DFT results

PET-OMat-S (machine-learned potential) run on FeCoB2 (space group Pmc2_1) finished: V/N = 7.8 A^3/atom
PBE+D3(BJ) run on ordered Na0.5Li0.5Se (space group P3m1) finished: electron effective mass m* = 0.21 mₑ
PBEsol run on CsCrF4 (space group P-62m) finished: V/N = 17.0 A^3/atom; vs experimental value: volume 17.28 Å³/atom (293 K, diffraction)
HSE06 run on 2H-WSSe (space group P6_3mc), atomically thin sheet, 2 layers (remark: doubtful) finished: ionization energy = 4.73 eV